First-principles data

TaAlPt4 (space group F-43m) by r2SCAN+rVV10 -> volume 16.3 Å^3/atom
CdPbGe2P4 (space group I-4) by DFT-HSE06 -> volume 24.2 Å^3/atom
Ca<sub>2</sub>AuMg (space group P4/mmm) by optPBE-vdW -> volume 26.6 Å^3/atom
IrAgSn<sub>4</sub> (space group P4/mmm) by MS-B86bl -> volume 23.2 Å^3/atom
NbWTiC<sub>3</sub> (space group P3m1) by r2SCAN+rVV10 -> volume 13.3 Å^3/atom
CsRb<sub>2</sub>Na<sub>3</sub>As<sub>2</sub> (space group R-3m) by DFT-r2SCAN -> volume 38.2 Å^3/atom
zincblende BAs, under uniaxial strain of -2% in the [001] direction by PET-OMAD-S+D3(BJ) (machine-learned potential) -> volume 13.2 Å^3/atom [lab value: unstrained BAs (F-43m): volume = 13.63 Å³/atom (diffraction)]
LiCaP (space group P6<sub>3</sub>/mmc) by DFT-PBEsol -> volume 18.7 Å^3/atom
FeCoNi<sub>2</sub> (space group P4/mmm) by DFT-PBEsol -> volume 10.6 Å^3/atom
Mg<sub>2</sub>GeO<sub>4</sub> (space group Fd-3m), pressurized to 6 GPa by DFT-PBEsol -> volume 9.7 Å^3/atom [lab value: Mg2GeO4 (Fd-3m) at ambient pressure: volume = 10.01 Å³/atom (diffraction)]
Sc3CoAl3Ge2 (space group P-62m) by HSE12s -> volume 16.7 Å^3/atom
TiMoS<sub>4</sub> (space group R3m), under uniaxial strain of -1.6% in the [1-100] direction by GFN1-xTB (tight binding) (remark: doubtful: it relaxed to a cell whose proportions differ from the given one's by over 8%) -> volume 17.3 Å^3/atom
In<sub>2</sub>BP<sub>3</sub> (space group I-4m2), under uniaxial strain of +1.5% in the [001] direction by DFT-PBEsol -> volume 20.1 Å^3/atom
HfTiOS (space group P63mc) by DFT-r2SCAN -> volume 13.1 Å^3/atom
Sr<sub>2</sub>IrRhN<sub>2</sub> (space group Pmmm) by r2SCAN+rVV10 -> volume 18.4 Å^3/atom
Ba3La (space group Pmm2) by mBEEF -> volume 56.3 Å^3/atom
MgBi<sub>2</sub>O<sub>6</sub> (space group P-31m) by r2SCAN+D4 -> volume 12.8 Å^3/atom
MgLaZnIn2 (space group I-4m2) by r2SCAN+SOC -> volume 24.7 Å^3/atom
MgS (space group P42/mnm) by DFT-PBEsol -> volume 23.5 Å^3/atom [lab value: MgS (Fm-3m): volume = 17.61 Å³/atom (diffraction)]
Ni<sub>5</sub>ZnSe (space group P4/mmm) by SevenNet-l3i5 (machine-learned potential) -> volume 12.6 Å^3/atom
Rh<sub>3</sub>PtAl<sub>4</sub> (space group Pmmm), pressurized to 1.5 GPa by DFT-r2SCAN -> volume 13.4 Å^3/atom
ZrS2 (space group P63mc), +3.6% uniaxial strain along [0001] by r2SCAN+D3(BJ) -> volume 23.7 Å^3/atom
RbScF<sub>2</sub>BrCl (space group I4/mmm) by DFT-HSE06 -> volume 24.5 Å^3/atom
Cs2Al2N2S (space group C2/m) by DFT-PBEsol -> volume 20.3 Å^3/atom